First-principles data

At the SG4 level, NaCuS in P-6m2 shows a computed band gap of 0.2 eV.
According to B1WC, Cd6S3Se2Te in P-4m2 has a computed band gap of 1.3 eV.
At the vdW-DF-cx level, Mg2Ir2P in P4/mbm shows a computed band gap of 0.0 eV.
At the HSE06 level, WOF3 in Cmcm (+2.4% biaxial strain in the (100) plane, other dimensions held) shows a computed band gap of 0.0 eV.
Measurements on ZnSe (P63mc) find a band gap of 2.8 eV (wurtzite, 300 K, direct). According to DD-RSH-CAM, wurtzite zinc monoselenide in P6_3mc has a computed band gap of 3.0 eV.
According to LDA, BaSrPb2O6 in I-42m (remark: doubtful: the gap is so narrow that the bands may be crossed or inverted) has a computed band gap of 0.1 eV.
Measurements on unstrained MgSiP2 (chalcopyrite, I-42d) find a band gap of 2.34 eV (UV-vis-NIR transmittance). According to HSE06, chalcopyrite magnesium silicon diphosphide (+2% uniaxial strain along [100]) has a computed band gap of 1.9 eV.
At the LC-ωPBE level, Y2C3N6 in C2/m (-1.2% biaxial strain in the (001) plane) shows a computed band gap of 8.6 eV.
According to HSE06, SrLaAu2Sn2 in C2/m has a computed band gap of 0.0 eV.
At the HISS level, NbCoGa2 in P4/mmm shows a computed band gap of 0.0 eV.
At the HSE12s level, ε-cobalt monosilicide (+1.2% uniaxial strain along [110]) shows a computed band gap of 0.0 eV.
According to HISS, BaSrBi10 in C2/m (+2.25% shear strain between [010] and [100]) (remark: doubtful: it relaxed to a cell whose proportions differ from the given one's by over 8%) has a computed band gap of 0.0 eV.
According to RS-DDH+SOC, Mo2WN6 in C222 has a computed band gap of 1.0 eV.
In experiments on unstrained SiC (8H, P63mc), the band gap is 2.86 eV (indirect, exciton gap). According to TASK, 8H-carborundum in P6_3mc (+1% biaxial strain in the (0001) plane, other dimensions held) has a computed band gap of 2.4 eV.
At the PBEsol level, Mo7Ag in P4/mmm shows a computed band gap of 0.0 eV.
According to rev-vdW-DF2, ScSe (scandium monoselenide) in P-6m2 has a computed band gap of 0.0 eV.